At the r2SCAN level, trigonal LiSrCuF6 [P312, No. 149] (+1.5% uniaxial deformation along [1-100]) shows a magnetization M of 0.22 μB per atom.
According to r²SCAN+D3(BJ), VTe2 [P-3m1] (+1.2% shear strain between [1-100] and [0001]) (remark: doubtful: the cells may be in different spin or electronic states, so their differences needn't come from the stated change) has a magnetization M of 0.43 μB per atom.
According to r2SCAN, tetragonal NiPt5Fe2 [I4/mmm, No. 139] (ε_biax = -2.4% in the (001) plane) has a magnetization M of 1.21 μB per atom.
At the PBEsol+SOC level, orthorhombic VNiIrPt [Pmmm, No. 47] shows a magnetization M of 0.06 μB per atom.
At the PBEsol level, MnHgCl2 [C2/m] (+0.8% biaxial strain in the (010) plane) shows a magnetization M of 0.00 μB per atom.
According to GAM, CdI2-type vanadium(II) iodide [P-3m1, No. 164] (under uniaxial strain of +3% in the [1-100] direction, other dimensions fixed) has a magnetization M of 1.00 μB per atom.
According to PBEsol+SOC, tetragonal LaCeY6Ag4 [I4/mmm, No. 139] has a magnetization M of 0.10 μB per atom.
According to r2SCAN, full-Heusler Co2MnSb (3 GPa) has a magnetization M of 1.50 μB per atom.
At the PBEsol level, FeBiO4 [Cmmm] shows a magnetization M of 0.45 μB per atom.
At the HSE12s level, tetragonal CoRuAu2 [I-4m2, No. 119] (fixed RuRhAu2 cell) shows a magnetization M of 1.19 μB per atom.
According to LDA, 1T-chromium ditelluride has a magnetization M of 0.78 μB per atom. When CrTe2 (P-3m1) is measured, the saturation moment per atom is 0.7 μB (magnetisation).
According to SCAN, tetragonal WFe4 [I4/mmm, No. 139] has a magnetization M of 1.78 μB per atom.
According to r2SCAN, χ-WCo3 (-2% uniaxial deformation along [0001]) has a magnetization M of 0.33 μB per atom.
At the HSEsol level, tetragonal iron(III) phosphide [I41md, No. 109] shows a magnetization M of 0.84 μB per atom.
According to PBEsol, orthorhombic MnFe2Ga3 [Cmmm, No. 65] has a magnetization M of 0.00 μB per atom.
At the PBEsol level, orthorhombic ZrTiRu2N4 [Pmmm, No. 47] shows a magnetization M of 0.08 μB per atom.